According to vdW-DF3-opt1, LaZnGa3 (I4mm) has a volume of 19.4 Å³/atom.
At the PET-OMat-S+D3(BJ) (machine-learned potential) level, InGa3Te2Se2 (R3m) (biaxially strained by -0.5% in the (0001) plane) shows a volume of 28.1 Å³/atom.
At the PBEsol level, NiAuSn2 (P-3m1) shows a volume of 19.2 Å³/atom.
According to PET-OMAD-S (machine-learned potential), Al2CO (P-4m2) (biaxially strained by +2% in the (001) plane) has a volume of 11.1 Å³/atom.
At the r²SCAN+rVV10 level, GaAsSiS (P3m1) shows a volume of 22.5 Å³/atom.
At the PBEsol level, rutile SnO2 (P42/mnm) (+2.4% uniaxial strain along [001]) shows a volume of 12.3 Å³/atom. Experiment gives unstrained SnO2 (P42/mnm) a volume of 11.91 Å³/atom (diffraction).
According to revTPSS, SrSnS3 (R-3c) has a volume of 24.2 Å³/atom.
According to revPBE0, SrCaBi2O6 (R3) (biaxially strained by -1.5% in the (10-10) plane) has a volume of 15.3 Å³/atom.
At the r2SCAN level, GaAl2As2Sb (I-4m2) shows a volume of 25.0 Å³/atom.
According to r2SCAN, TaV3CN3 (P4mm) has a volume of 9.3 Å³/atom.
According to PET-OMat-S (machine-learned potential), HfRuSn (F-43m) has a volume of 21.3 Å³/atom.
At the PET-OMat-S (machine-learned potential) level, Hg3ZnSe2Te2 (Pmm2) shows a volume of 31.9 Å³/atom.
At the HSE06 level, YZnCuSi2 (I-4m2) shows a volume of 16.5 Å³/atom.
According to PET-OMAD-S+D3(BJ) (machine-learned potential), Be2SSe (I-42d) (+1.6% uniaxial strain along [100]) has a volume of 15.1 Å³/atom.
At the EAM (force field) level, PdAg (Pmmn) shows a volume of 15.8 Å³/atom.
At the HSE06+D3(BJ) level, MgBi2F12 (P-1) shows a volume of 14.0 Å³/atom.
At the SG4 level, InGa3P2Sb2 (C2) shows a volume of 25.1 Å³/atom.
At the optPBE-vdW level, CaC2N2Se2 (C2/c) (+1.2% axial strain in the [010] direction) shows a volume of 19.3 Å³/atom.
At the r²SCAN+rVV10 level, Ge2Sn2S3Te (Amm2) shows a volume of 24.1 Å³/atom.
According to HSEsol, GaBP2 (P3m1) has a volume of 15.5 Å³/atom.
At the HISS level, CuAu-ordered CuInS2 (P-4m2) (+1% biaxial strain in the (001) plane) shows a volume of 21.4 Å³/atom. In experiments on unstrained CuInS2 (I-42d), the volume is 21.20 Å³/atom (diffraction).
At the MACE-MPA-0 (machine-learned potential) level, CoCN2 (P63/mmc) shows a volume of 9.2 Å³/atom.
According to r²SCAN+rVV10, TiMn2Ga (Fm-3m) (biaxially strained by -1.2% in the (001) plane) (remark: doubtful) has a volume of 13.9 Å³/atom.
According to r²SCAN+rVV10, SrMgCu2Zn2 (P-3m1) has a volume of 19.1 Å³/atom.
According to PBEsol, B2 VRu (Pm-3m) (-1.5% biaxial strain in the (110) plane) has a volume of 12.9 Å³/atom. Experimentally, unstrained VRu (Pm-3m) has a volume of 13.37 Å³/atom (diffraction).
At the r2SCAN level, Mg2TaN3 (Cmc21) shows a volume of 13.2 Å³/atom.
According to MS1, Sn3C5 (P-43m) has a volume of 13.0 Å³/atom.
At the SOGGA level, Ag2CdSiSe3Te (Cm) (biaxially strained by +3% in the (100) plane) shows a volume of 26.7 Å³/atom.
According to LDA, La3FeBi (R3m) has a volume of 27.2 Å³/atom.
At the r2SCAN level, B3P2N (P3m1) shows a volume of 9.7 Å³/atom.
At the LDA level, InGa3Te2S2 (P3m1) (at 3 GPa) shows a volume of 23.7 Å³/atom.
According to Tersoff (force field), GeSi7 (P-43m) (-1.2% axial strain in the [111] direction) has a volume of 20.2 Å³/atom.